According to HSE, the (11-20) face of Cd1 Mg4 Te5 (R3m, No. 160) (t_film = 6.8 Å) has a surface energy of 0.35 J/m².

According to PBEsol+DMFT, the (100) face of Ag1 Al2 Ti1 (I-4m2, No. 119) (t_film = 3.9 Å) has a largest lasting moment of a d shell in the paramagnet of 1.124 μB, a largest instantaneous moment of a d shell of 1.957 μB and a mass enhancement of the quasiparticles of 1.889.

At the r²SCAN level, substitutional Nb on the Ti site (NbTi) (3-fold site) in C2 Ti2 W1 (R3m, No. 160) (on 1 of 14 sublattice sites) shows a density of states within about 0.4 eV of the Fermi level of 0.275 states/eV per atom.

According to WC, As2 Ca1 Cr1 Ni1 (I-4m2, No. 119) has a density of states within about 0.4 eV of the Fermi level of 0.539 states/eV per atom, a spin polarisation near the Fermi level of 46.20 % and a largest spin moment on one atom of 2.476 μB.

According to r²SCAN, substitutional Bi on the Te site (BiTe) (4-fold site) in Cd3 Hg3 Se2 Te4 (P1, No. 1) (on 1 of 8 sublattice sites) has a substitution energy of 1.31 eV.

According to rVV10, substitutional vanadium on the Zr site in Se8 Ti1 Zr3 (R-3m, No. 166) (on 1 of 6 sublattice sites) has a substitution energy of 2.43 eV.

At the MACE-MPA-0 (machine-learned potential) level, substitutional Cl on the Br site (ClBr) (site 1 of 2) in Br1 I1 Li2 (Cm, No. 8) (on 1 of 12 sublattice sites) shows a substitution energy of -0.43 eV.

At the HSE level, the (11-20) face of Ag1 Al6 Cu2 Ni1 (P3m1, No. 156) (t_film = 6.2 Å) shows a work function of 4.58 eV.

At the r²SCAN level, substitutional Zn on the Fe site (ZnFe) (next to 8 Fe) in Al1 Fe3 (Fm-3m, No. 225) (on 1 of 24 sublattice sites) shows a lattice constant a of 5.794 Å, a mean distance from the doped site to its 8 nearest neighbours of 2.490 Å and a change in volume per atom of 0.411 %.

According to PET-OMat-S (machine-learned potential), substitutional Bi on the Se site (BiSe) (site 3 of 4) in Ru1 Se8 Ta3 (Cm, No. 8) (on 1 of 16 sublattice sites) (remark: doubtful: it includes the strain energy of another functional's geometry) has a substitution energy of 2.19 eV.

According to GGA-PBEsol, the (10-10) face of Co4 Ir1 Pt1 (P-3m1, No. 164) (t_film = 11.3 Å) has a density of states within about 0.2 eV of the Fermi level of 1.203 states/eV per atom, a spin polarisation near the Fermi level of -43.77 % and a largest spin moment on one atom of 1.976 μB.

According to GGA-PBEsol, substitutional S on the Se site (SSe) (6-fold site) in a sheet of Bi2 Se2 Te1 (on 1 of 14 sublattice sites) (remark: doubtful) has an electron affinity of 4.57 eV.

At the LDA level, Au1 Hf2 Si2 (P4/mbm, No. 127) shows a density of states within about 0.4 eV of the Fermi level of 0.395 states/eV per atom.

At the r2SCAN+rVV10 level, a sheet of ZrSnS3Se (Cm) (2 layers) (remark: doubtful: the smearing may have much effect on the result) shows an electron affinity of 6.17 eV.

At the HSE level, the (001) face of Ba1 La2 O6 Sn1 (P2_1/c, No. 14) (t_film = 17.4 Å) shows a surface energy of 1.15 J/m².

As measured, Co1 Fe1 Si1 (Pnma) has a = 4.942, b = 3.776, c = 7.172 Å (powder, Guinier X-ray diffraction, on the paper's own axes). At the r²SCAN level, Co1 Fe1 Si1 (Pnma, No. 62) shows a lattice constant a of 4.859 Å, a lattice constant b of 3.822 Å, a lattice constant c of 7.127 Å, a density of 7.170 g/cm³, a mean distance to the nearest neighbour of 2.345 Å and a mean distance from Si to its 10 nearest neighbours of 2.452 Å.

According to GGA-PBEsol, substitutional Al on the C site (AlC) in C1 Cd1 N2 (R-3m, No. 166) (on 1 of 16 sublattice sites) has a substitution energy of 2.46 eV.

At the r²SCAN level, a neutral missing W atom (VW) (site 1 of 2) in Cr2 N5 W3 (P-6m2, No. 187) (40-atom supercell, elemental reference states) shows a formation energy of -1.30 eV.

At the MACE-MPA-0 (machine-learned potential) level, a neutral O self-interstitial (O_i) in Cu7 O12 Y1 (Im-3, No. 204) (40-atom supercell, elemental reference states) shows a formation energy of 1.92 eV.

According to SCAN+rVV10, As1 Mg2 P7 (P1, No. 1) has an onset of strong absorption (10 per μm) of 2.423 eV, a reflectance at 589 nm of 31.90 %, a refractive index at 589 nm of 3.571, an extinction coefficient at 589 nm of 0.286, a refractive index at 193 nm of 2.124 and an extinction coefficient at 193 nm of 2.696.

At the TASK level, N substituting for O in KAlC2O6 (R-3) (4.17% N) shows a net spin moment of the cell of 1.001 μB and a largest spin moment on one atom of 0.656 μB.

At the r2SCAN+rVV10 level, the (100) surface of TaCo5 (Cmmm) (7.1 Å film) shows a work function of 4.54 eV.

At the GGA-PBEsol level, P substituting for O (site 2 of 4) in SrCaRu2O6 (Amm2) (1 in 18) shows a density of states within about 0.4 eV of the Fermi level of 0.665 states/eV per atom.

At the mTASK level, the (100) face of Ba1 S1 Se2 (P-42_1m, No. 113) (t_film = 7.1 Å) shows a theoretical smallest direct gap of 2.341 eV.

According to GGA-PBEsol, the (001) face of Cu1 Ni2 Ti1 (Pmmn, No. 59) (t_film = 4.4 Å) has a density of states within about 0.2 eV of the Fermi level of 0.822 states/eV per atom.

According to GGA-PBEsol, a neutral missing Ir atom (VIr) (site 2 of 2) in Ba1 Ir1 (P6_3/mmc, No. 194) (32-atom simulation cell, Ir-rich chemical potentials) has a formation energy of 1.41 eV.

At the r²SCAN level, the (100) face of Cl2 Cu1 Li4 N1 (Immm, No. 71) (t_film = 5.4 Å) shows a surface energy of 0.98 J/m².

According to r²SCAN, Br2 Cs1 I1 (R-3m, No. 166) has a theoretical band gap of 2.15 eV.

According to GGA-PBEsol, Cr2CuN (Pmmn) has a lattice constant a of 2.653 Å, a lattice constant b of 3.810 Å, a lattice constant c of 7.837 Å, a density of 7.611 g/cm³, a mean distance to the nearest neighbour of 2.041 Å and a mean distance from N to its 6 nearest neighbours of 1.935 Å.

At the HISS level, substitutional Cd on the Ag site (CdAg) in Ag1 Au2 (Fddd, No. 70) (on 1 of 8 sublattice sites) shows a density of states within about 0.4 eV of the Fermi level of 0.234 states/eV per atom.

According to r2SCAN+rVV10, Sn substituting for In in TiVInC (P-3m1) (1 in 8) has a substitution energy of -0.01 eV.

According to PBEsol+DMFT, a neutral Si-on-Fe antisite in ScFe4Si2 (P42/mnm) (28-atom cell) has a largest lasting moment of a d shell in the paramagnet of 0.853 μB and a largest instantaneous moment of a d shell of 1.907 μB.